Crystal, Space group, Case, measured, Theory, Remark, Result
Al2ScInO6, P2_1/c, "biaxial ε∥ = +1%, (001) plane", -, PET-MAD-S 1.6 (machine-learned potential), without LO-TO splitting, ω_max(Γ) 803 1/cm
GaScCu2O4, P-31m, -, -, hybrid DFT (HSE06), doubtful: it includes the strain energy of another functional's geometry, configurational energy (P-3m1 ordering taken as zero) -2.020 meV atom⁻¹
Al2Pd2ZrHf, P-62m, -, -, PET-OMat-S (machine-learned potential), -, C44 78.57 GPa; Poisson's ratio (Hill) 0.338; longitudinal sound speed in the polycrystalline material 4.813 km/s; shear sound speed (polycrystalline) 2.379 km/s; Debye temperature from elastic constants 304.8 K
VBiPb2O6, P4/mmm, pressurized to 12 GPa, -, hybrid DFT (HSE06), not the ground state, calculated energy band gap 0.00 eV
Al3InN4, P-43m, at 4.5 GPa, -, DFT (PBE), -, lattice constant a 4.520 Å; density ρ 4.526 g/cc; mean nearest-neighbour (NN) spacing 1.936 Å; shortest In–neighbor distance in the first coordination shell 2.113 Å; largest In–ligand distance in the first coordination shell 2.113 Å; volume change -2.440 %
RuNiSi4, P4/mmm, -, -, DFT (PBEsol), -, K0 170 GPa
ordered Zr0.25Ti0.75O2, C222, "uniaxial [001] strain of +3%, laterally clamped", -, DFT (PBEsol), -, total energy per atom referenced to zero strain 9.079 meV atom⁻¹; tension-positive uniaxial stress 8.309 GPa
SnRbCsBr6, F-43m, -, -, DFT (PBE), -, calculated lowest direct bandgap 1.321 eV
Sn2ZrBa3O9, P-3m1, -, -, DFT (PBEsol), -, effective mass of electrons 0.31 m₀
ScYSi2O7, C2, "uniaxial [100] strain of +2%, laterally clamped", -, hybrid DFT (HSE06), -, calculated lowest direct bandgap 6.688 eV
Al2GaBN4, P3m1, -, -, DFT (PBEsol), -, average volume per atom 9.6 Å³ per atom
Pd4MnMgLi2, R-3m, "biaxial ε∥ = -2.4%, (0001) plane", -, DFT (PBEsol), -, lattice constant a 4.176 Å; c-axis length 21.38 Å; density ρ 8.005 g/cc; mean nearest-neighbour (NN) spacing 2.566 Å; shortest Mg–neighbor distance in the first coordination shell 2.591 Å; largest Mg–ligand distance in the first coordination shell 2.685 Å
MgZnCl4, C2/m, +3.6% biaxial strain in the (100) plane, -, CHGNet 0.3.0+D3(BJ) (machine-learned potential), -, total energy per atom referenced to zero strain 11.58 meV atom⁻¹; mean in-plane stress (negative in compression) 2.377 GPa
Ga2GeSiO7, Cm, -, -, SevenNet-0 (machine-learned potential), without LO-TO splitting, ω_max(Γ) 1008 1/cm
MnTiSr2O6, P4/mmm, pressurized to 12 GPa, -, DFT (PBEsol), not the ground state, lattice constant a 3.778 Å; c-axis length 7.503 Å; density ρ 5.799 g/cc; mean nearest-neighbour (NN) spacing 2.021 Å; shortest Ti–neighbor distance in the first coordination shell 1.889 Å; largest Ti–ligand distance in the first coordination shell 1.919 Å
Mo4W2TaZr, R-3m, -, -, PET-OMat-S (machine-learned potential), -, G_VRH 84.50 GPa; Young's modulus E in the Hill approximation 225.5 GPa; C11 335.9 GPa; C12 169.0 GPa; C13 177.7 GPa; C33 319.3 GPa
ZrHf2SiO8, P-4m2, -, -, SevenNet-l3i5 (machine-learned potential), -, average volume per atom 10.8 Å³ per atom
rhombohedral LaAlO3, R-3c, +1% biaxial strain in the (0001) plane, "unstrained LaAlO3 (R-3c): band gap 5.6 eV (single crystal, optical measurement)", DFT (PBEsol), -, calculated energy band gap 3.97 eV
GaInO3, R-3, -, GaInO3 (P63/mmc): volume 11.42 Å³/atom (diffraction), SevenNet-l3i5+D3(BJ) (machine-learned potential), -, average volume per atom 11.4 Å³ per atom
matlockite (PbFCl), P4/nmm, pressurized to 2 GPa, -, DFT (r2SCAN), -, effective mass of electrons 0.42 m₀
scandium monophosphide, F-43m, -, -, PET-MAD-S 1.6+D3(BJ) (machine-learned potential), without LO-TO splitting, ω_max(Γ) 330 1/cm
TiNbN2, P3m1, -, -, TPSS, -, calculated energy band gap 0.00 eV
tin(IV) oxide, P3_121, -, SnO2 (P42/mnm): highest zone-centre phonon 781 cm⁻¹ (Raman), DFT (LDA), without LO-TO splitting, ω_max(Γ) 740 1/cm
CSiO4, P-3m1, -, -, BLYP, -, effective mass of electrons 0.46 m₀